DFT results

At the PBEsol level, Cd4S3Se (Cm) shows an energy of formation of -0.60 eV/atom.
At the r²SCAN level, a (101)-oriented surface of CuO (copper oxide) (#131) (d_slab = 5.0 Å) shows a density of states within about 0.2 eV of the Fermi level of 0.580 states/eV per atom.
At the PBE level, ZrO2 (Pca21) shows a lattice constant a of 5.325 Å, a lattice constant b of 5.099 Å, a lattice constant c of 5.129 Å, a density of 5.878 g/cm³, a mean distance to the nearest neighbour of 2.076 Å and a shortest distance between two atoms of 2.045 Å. Experiment gives it a = 5.26, b = 5.068, c = 5.077 Å (diffraction, on the paper's own axes). Experiment gives ZrO2 (baddeleyite, P21/c) a density of 5.85 g/cm³.
At the PBEsol level, In6PAs5 (Pm) shows a volume of 27.8 Å³/atom.
According to MACE-MPA-0 (machine-learned potential), Na incorporated on the Ba sublattice (Na_Ba) in BaSr intermetallic (#221) (1 out of 16) has a substitution energy of 0.18 eV.
According to r²SCAN, Na₄SSe(101) (#123) (d_slab = 11.5 Å) has a computed band gap of 2.82 eV.
At the HSE06+D3(BJ) level, Sc₂S₂Se(100) (#119) (d_slab = 7.6 Å) shows a computed smallest direct gap of 1.334 eV.
According to PET-OMAD-S (machine-learned potential), Ga₂NAs(112̄0) (#156) (d_slab = 3.6 Å) has a surface energy of 0.16 J/m2.
At the PBE level, the neutral Pd vacancy (V_Pd) (next to 2 Ge, 4 Pt and 4 Si) in Pd₂Pt₂GeSi₃ (#6) (32-atom supercell) shows a mean outward shift of the defect site's first shell of neighbours of -0.103 Å and a largest shift of a host atom of 0.267 Å.
According to PBE, a two-dimensional structure of BiTaS₄ (bismuth tantalum sulfide) (#8) (layer count 3) (remark: doubtful: the cells may differ in a second way, such as a distortion that only some of them made, so their differences needn't come from the stated change) has a density of states within about 0.2 eV of the Fermi level of 0.305 states/eV per atom.
According to LDA, Si₂GeSn (#51) has a volume of 23.3 Å³/atom.
At the r2SCAN+D3(BJ) level, β-LiAl(110) (#227) (d_slab = 20.2 Å) shows a work function of 4.11 eV.